Computed values

Crystal  Symmetry  Case  Functional  Remark  Result  measured
MnGa2  P6/mmm  -  r²SCAN  doubtful  unit-cell edge length c 3.007 Å  -
In2S2Te  R3m  -  r2SCAN+rVV10  doubtful: two programs disagree under rVV10  unit-cell edge length c 28.53 Å  -
Sr$_2$ScSbO$_6$  I4/m, tetragonal  -0.8% biaxial strain in the (110) plane  r²SCAN  -  unit-cell edge length c 8.061 Å; density 5.646 g/cm^3; avg. NN distance r$_{NN}$ 2.108 Å; d$_{min}$(Sc–first shell) 2.062 Å; longest center-to-vertex distance in the Sc coordination polyhedron 2.096 Å; strain component in the direction normal to (110) 0.495 %  unstrained Sr2ScSbO6 (tetragonal): density = 5.49 g/cm³
TlPF$_6$ (thallium hexafluorophosphate)  R$\bar{3}$m, rhombohedral  -0.8% biaxial strain in the (0001) plane  r²SCAN  -  unit-cell edge length c 7.438 Å; density 4.983 g/cm^3; avg. NN distance r$_{NN}$ 1.784 Å; longest center-to-vertex distance in the Tl coordination polyhedron 3.076 Å; strain component in the direction normal to (0001) 0.454 %  unstrained TlPF6 (phase not stated): density = 4.6 g/cm³ (298 K)
Sc3CoAl3Ge2  P-62m  +1.5% biaxial strain in the (10-10) plane  r²SCAN  -  unit-cell edge length c 4.026 Å; density 4.519 g/cm^3; avg. NN distance r$_{NN}$ 2.592 Å; d$_{min}$(Al–first shell) 2.530 Å; longest center-to-vertex distance in the Al coordination polyhedron 2.677 Å; strain component in the direction normal to (10$\bar{1}$0) -0.784 %  -
Cu$_2$AuSbSe$_4$  I$\bar{4}$2m, tetragonal  -  r²SCAN  doubtful: two programs disagree under PBEsol  unit-cell edge length c 11.38 Å  -
KSbTe$_2$  P4mm, tetragonal  -  PBEsol  doubtful  unit-cell edge length c 7.877 Å  -
Y$_3$Au$_2$Ga  P4/mmm, tetragonal  +1.5% uniaxial strain along [100]  r²SCAN  -  unit-cell edge length c 10.72 Å; density 8.757 g/cm^3; avg. NN distance r$_{NN}$ 3.094 Å; d$_{min}$(Ga–first shell) 3.103 Å; longest center-to-vertex distance in the Ga coordination polyhedron 3.103 Å; average Poisson strain -0.513 %  -
ZnSiN$_2$ (zinc silicon nitride)  R$\bar{3}$m, rhombohedral  +1% uniaxial strain along [11-20]  r²SCAN  -  unit-cell edge length c 14.89 Å; density 5.854 g/cm^3; avg. NN distance r$_{NN}$ 1.976 Å; d$_{min}$(Si–first shell) 1.906 Å; longest center-to-vertex distance in the Si coordination polyhedron 1.926 Å; average Poisson strain -0.195 %  -
LaPt$_4$Al$_3$  R$\bar{3}$m, rhombohedral  +2.25% biaxial strain in the (11-20) plane  r²SCAN  -  unit-cell edge length c 27.52 Å; density 11.43 g/cm^3; avg. NN distance r$_{NN}$ 2.622 Å; d$_{min}$(Al–first shell) 2.526 Å; longest center-to-vertex distance in the Al coordination polyhedron 2.775 Å; strain component in the direction normal to (11$\bar{2}$0) -1.877 %  -
AgNi$_7$  P4/mmm, tetragonal  -  r²SCAN  doubtful: two programs disagree under PBEsol  unit-cell edge length c 14.15 Å  -
NbRh  P4/mmm, tetragonal  +1.6% biaxial strain in the (100) plane  r²SCAN  -  unit-cell edge length c 3.912 Å; density 10.20 g/cm^3; avg. NN distance r$_{NN}$ 2.811 Å; d$_{min}$(Rh–first shell) 2.811 Å; longest center-to-vertex distance in the Rh coordination polyhedron 2.895 Å; strain component in the direction normal to (100) -1.195 %  unstrained NbRh (P4/mmm): a = 2.842, c = 3.809 Å (diffraction)
GaAl$_2$NP$_2$  P3m1, trigonal  -1% biaxial strain in the (0001) plane  HSE06  doubtful: the cell may not be fully relaxed  unit-cell edge length c 9.050 Å; strain component in the direction normal to (0001) 0.510 %  -
beta-germanium nitride  -  -3% biaxial strain in the (10-10) plane  r²SCAN  -  unit-cell edge length c 2.988 Å; density 5.468 g/cm^3; avg. NN distance r$_{NN}$ 1.810 Å; d$_{min}$(N–first shell) 1.803 Å; longest center-to-vertex distance in the N coordination polyhedron 1.842 Å; strain component in the direction normal to (10$\bar{1}$0) 2.457 %  unstrained Ge3N4 (rhombohedral, R-3): density = 5.29 g/cm³ (X-ray); unstrained Ge3N4 (β, P63/m): a = 8.028, c = 3.077 Å
InGaPAs  P3m1, trigonal  +1.6% biaxial strain in the (10-10) plane  r²SCAN  -  unit-cell edge length c 20.55 Å; density 4.861 g/cm^3; avg. NN distance r$_{NN}$ 2.487 Å; d$_{min}$(P–first shell) 2.395 Å; longest center-to-vertex distance in the P coordination polyhedron 2.597 Å; strain component in the direction normal to (10$\bar{1}$0) -0.975 %  -
BaSe$_2$S  P$\bar{4}$2$_1$m, tetragonal  -2% uniaxial strain along [100]  HSE06  -  unit-cell edge length c 4.372 Å; density 4.858 g/cm^3; avg. NN distance r$_{NN}$ 2.498 Å; d$_{min}$(S–first shell) 2.227 Å; longest center-to-vertex distance in the S coordination polyhedron 2.227 Å; average Poisson strain 0.750 %  -
CuGaSSe  I212121  -  HSE06  doubtful: two programs disagree under PBEsol  unit-cell edge length c 10.83 Å  -
Ca$_3$LaFe$_4$C$_4$  I4mm, tetragonal  -1.5% biaxial strain in the (100) plane  r²SCAN  -  unit-cell edge length c 16.14 Å; density 4.632 g/cm^3; avg. NN distance r$_{NN}$ 2.223 Å; d$_{min}$(La–first shell) 2.822 Å; longest center-to-vertex distance in the La coordination polyhedron 3.433 Å; strain component in the direction normal to (100) 0.180 %  -
PbS$_2$ (lead(IV) sulfide)  I4/mcm, tetragonal  +2.4% uniaxial strain along [100]  HSE06  -  unit-cell edge length c 7.551 Å; density 6.295 g/cm^3; avg. NN distance r$_{NN}$ 2.403 Å; d$_{min}$(S–first shell) 2.073 Å; longest center-to-vertex distance in the S coordination polyhedron 2.073 Å; average Poisson strain -0.892 %  -
KPbF$_3$  Pmmn, orthorhombic  -  r²SCAN  doubtful: two programs disagree under PBEsol  unit-cell edge length c 7.673 Å  -
LuAgSSe  R$\bar{3}$m, rhombohedral  -1.5% biaxial strain in the (11-20) plane  r²SCAN  -  unit-cell edge length c 32.85 Å; density 7.343 g/cm^3; avg. NN distance r$_{NN}$ 2.667 Å; d$_{min}$(Se–first shell) 2.721 Å; longest center-to-vertex distance in the Se coordination polyhedron 3.087 Å; strain component in the direction normal to (11$\bar{2}$0) 2.142 %  -
MgSe (magnesium selenide)  P4/nmm, tetragonal  -  HSE06+D3  doubtful: two programs disagree under rev-vdW-DF2  unit-cell edge length c 4.490 Å  -
LaYV$_2$O$_8$  I$\bar{4}$, tetragonal  -3% biaxial strain in the (100) plane  r²SCAN  -  unit-cell edge length c 11.23 Å; density 5.167 g/cm^3; avg. NN distance r$_{NN}$ 1.827 Å; d$_{min}$(O–first shell) 1.709 Å; longest center-to-vertex distance in the O coordination polyhedron 1.726 Å; strain component in the direction normal to (100) 3.239 %  -
MgZnPb$_2$As$_4$  I$\bar{4}$, tetragonal  -1.2% uniaxial strain along [100]  r²SCAN  -  unit-cell edge length c 12.29 Å; density 5.994 g/cm^3; avg. NN distance r$_{NN}$ 2.550 Å; d$_{min}$(Mg–first shell) 2.605 Å; longest center-to-vertex distance in the Mg coordination polyhedron 2.606 Å; average Poisson strain 0.445 %  -
wurtzite H$_4$NF  -  at 6 GPa  HSE06  doubtful: two programs disagree under PBEsol  unit-cell edge length c 5.718 Å  H4NF (wurtzite, P63mc) at ambient pressure: a = 4.439, c = 7.163 Å (X-ray diffraction)
A7 antimony  -  +1.5% biaxial strain in the (10-10) plane  r²SCAN  -  unit-cell edge length c 11.79 Å; density 6.277 g/cm^3; avg. NN distance r$_{NN}$ 2.910 Å; d$_{min}$(Sb–first shell) 2.910 Å; longest center-to-vertex distance in the Sb coordination polyhedron 3.503 Å; strain component in the direction normal to (10$\bar{1}$0) -1.027 %  unstrained Sb (hexagonal, R-3m): density = 6.684 g/cm³ (298 K); unstrained Sb (trigonal, R-3m): a = 4.307, c = 11.273 Å
Mg$_2$SiO$_4$ (magnesium orthosilicate)  P$\bar{3}$m1, trigonal  +2.4% uniaxial strain along [11-20]  r²SCAN  -  unit-cell edge length c 4.765 Å; density 3.164 g/cm^3; avg. NN distance r$_{NN}$ 1.766 Å; d$_{min}$(O–first shell) 1.615 Å; longest center-to-vertex distance in the O coordination polyhedron 1.656 Å; average Poisson strain -0.587 %  unstrained Mg2SiO4 (forsterite, Pnma): density = 3.22 g/cm³ (theoretical density)
Rb2InBiI6  No. 148  -2.4% biaxial strain parallel to (11-20)  PBEsol  -  unit-cell edge length c 20.41 Å; density 4.605 g/cm^3; avg. NN distance r$_{NN}$ 3.191 Å; d$_{min}$(Rb–first shell) 3.651 Å; longest center-to-vertex distance in the Rb coordination polyhedron 3.896 Å; strain component in the direction normal to (11$\bar{2}$0) 2.528 %  -
GeSi$_6$C  R3m, rhombohedral  +0.8% uniaxial strain along [1-100]  r²SCAN  -  unit-cell edge length c 36.46 Å; density 2.882 g/cm^3; avg. NN distance r$_{NN}$ 2.195 Å; d$_{min}$(C–first shell) 1.899 Å; longest center-to-vertex distance in the C coordination polyhedron 1.899 Å; average Poisson strain -0.164 %  -
RbCeS$_2$  R$\bar{3}$m, rhombohedral  -1.2% uniaxial strain along [1-100]  PBEsol  -  unit-cell edge length c 22.76 Å; density 4.253 g/cm^3; avg. NN distance r$_{NN}$ 2.943 Å; d$_{min}$(Rb–first shell) 3.312 Å; longest center-to-vertex distance in the Rb coordination polyhedron 3.318 Å; average Poisson strain 0.283 %  unstrained RbCeS2 (alpha-NaFeO2 type delafossite, R-3m): a = 4.252, c = 22.914 Å (300 K, synchrotron x-ray and neutron powder co-refinement)
Ti$_2$InC MAX phase  -  +1.2% biaxial strain in the (10-10) plane  r²SCAN  -  unit-cell edge length c 14.31 Å; density 6.040 g/cm^3; avg. NN distance r$_{NN}$ 2.352 Å; d$_{min}$(In–first shell) 3.056 Å; longest center-to-vertex distance in the In coordination polyhedron 3.169 Å; strain component in the direction normal to (10$\bar{1}$0) -0.483 %  unstrained Ti2InC (P63/mmc): c = 14.06 Å (X-ray diffraction), density = 6.19 g/cm³ (X-ray diffraction)
litharge (lead(II) oxide)  -  +1.6% uniaxial strain along [100]  r2SCAN+rVV10  -  unit-cell edge length c 5.010 Å; density 9.347 g/cm^3; avg. NN distance r$_{NN}$ 2.306 Å; d$_{min}$(O–first shell) 2.306 Å; longest center-to-vertex distance in the O coordination polyhedron 2.325 Å; average Poisson strain -0.800 %  unstrained PbO (litharge (tetragonal), P4/nmm): density = 9.3 g/cm³; unstrained PbO (litharge (tetragonal, B10), P4/nmm): a = 3.973, c = 5.019 Å